DFT results

Experiment gives NaInS2 (R-3m) a volume of 20.76 Å³/atom (diffraction).
Q: What does DFT-LDA give for NaInS2 (P-3m1, no. 164)?
A: The V/N is 20.1 Å³ per atom.

As measured, HfSe2 (phase not stated) has a band gap of 1.13 eV (single crystal, 298 K, indirect, E perpendicular to c, optical transmission).
Task: estimate the HSE06 hybrid DFT result for HfSe2 (P63mc).
Answer: theoretical band-gap energy 1.23 eV

Task: estimate the r2SCAN meta-GGA result for Pd2CuSn4 (R-3m, no. 166) (under +3.6% shear between [0001] and [1-100]).
Answer: average DOS within approximately ±0.2 eV of the Fermi level 0.352 states/eV per atom, strain-induced change in total energy 3.129 meV per atom and stress in shear 1.359 GPa

Q: What does PET-OMat-S (machine-learned potential) give for ordered Hf2Nb2Al0.5In0.5 (Cmmm, no. 65) (remark: without LO-TO splitting)?
A: The highest Γ-point phonon frequency is 255 1/cm.

Q: What does DFT (PBEsol) give for ordered Ba0.5Sr0.5Ga2 (F-43m, no. 216)?
A: The lowest optical-branch frequency at the BZ center (negative for an imaginary mode) is 77.32 1/cm, the λ_ep is 0.901 and the electronic mean free path at T = 300 K is 3.798 nm.

Q: What does r2SCAN+D3(BJ) give for As4S3O (P1, no. 1) (-3% (001) biaxial strain) (remark: without LO-TO splitting)?
A: The highest Γ-point phonon frequency is 561 1/cm.

Task: estimate the DFT (PBEsol) result for Mg2Sc2Cu (I4/mmm, no. 139).
Answer: second-order elastic constant C33 60.19 GPa, second-order elastic constant C44 52.89 GPa, Poisson's ratio ν_H in the Hill approximation 0.281, longitudinal sound velocity v_l (polycrystalline) 5.373 km s⁻¹, transverse sound velocity v_t of the polycrystalline aggregate 2.965 km s⁻¹ and Debye temperature from elastic constants 360.9 K

Task: estimate the HSE06+D3(BJ) result for H2AlBr5 (P1).
Answer: electron band mass 0.40 m_0